Computed values

Compound  Space group  Case  Functional  Calculated electronic band gap [eV]  experimental value
TiVTa2C4  P2/m  -  HSEsol  0.00  -
NaCsSeF6  P312  (0001) plane strained biaxially by +1%  r2SCAN+D3(BJ)-ATM  4.82  -
tetragonal Ba<sub>3</sub>BN<sub>3</sub>  P4/mmm  -  HSE06 hybrid DFT  1.39  -
1T-HfS2  P-3m1  +3% uniaxial strain along [1-100]  rev-vdW-DF2  0.91  unstrained HfS2 (1T layered, P-3m1): band gap = 2.0 eV
L12 Pt3In  Pm-3m  +0.8% biaxial strain in the (111) plane  DFT (PBEsol)  0.00  unstrained Pt3In (Cu3Au type, Pm-3m): band gap = 0 eV (a metal, no gap)
Zn4SSeTe2  R3m  -  r2SCAN meta-GGA  0.90  -
trigonal CaRbSbI<sub>6</sub>  P312  -0.75% biaxial strain in the (0001) plane  HSE06 hybrid DFT  3.29  -
tetragonal Mg<sub>2</sub>NaKAs<sub>2</sub>  P4mm  -  HSE06 hybrid DFT  1.65  -
tetragonal Ga<sub>2</sub>LiNaTe<sub>4</sub>  I-4  -  LDA (VWN)  1.46  -
hexagonal NaBC  P6<sub>3</sub>/mmc  +1.5% biaxial strain in the (0001) plane  r2SCAN meta-GGA  1.44  -
rhombohedral Zn<sub>2</sub>Pb<sub>2</sub>CdSe<sub>5</sub>  R3m  on the lattice of CdHg2Zn2Se5  TASK  1.91  -
Ca4MgS5  Immm  -  HISS  4.02  -
monoclinic CdPO<sub>2</sub>Cl  P2<sub>1</sub>/m  -  HSE06 hybrid DFT  3.25  -
alpha-SrSiO3  C2/c  +3.6% biaxial strain in the (001) plane, other dimensions held  HSE06 hybrid DFT  6.08  -
ZnSO4  I-4  -  DFT-LDA  4.65  -
GeP  P-3m1  -  r2SCANh  0.33  GeP (C2/m): band gap = 0.9 eV
cubic CaBa<sub>2</sub>SeO<sub>6</sub>  Fm-3m  on the lattice of Ba2SrSeO6  mTASK  3.63  -
trigonal zinc selenide (ZnSe)  P3m1  on the lattice of ZnS  DFT (PBEsol)  1.90  unstrained ZnSe (F-43m): band gap = 2.58 eV (298 K)
trigonal PbKCsF<sub>6</sub>  P312  -  HSE06 hybrid DFT  5.84  -
monoclinic BiYNa<sub>2</sub>O<sub>4</sub>  P2/m  at 7.5 GPa  HSE06 hybrid DFT  3.24  -
AuC2N3  Cmcm  -  evGW@r2SCAN  4.69  -
orthorhombic Pd<sub>2</sub>Co<sub>2</sub>Sr<sub>3</sub>BaN<sub>2</sub>  Fmmm  -0.5% biaxial strain in the (010) plane  r2SCAN+SOC  0.00  -
W3Ru  Immm  on the lattice of V3Ru  HSE06 hybrid DFT  0.00  -
rhombohedral Sr<sub>2</sub>SI<sub>2</sub>  R-3m  -  rVV10  2.79  -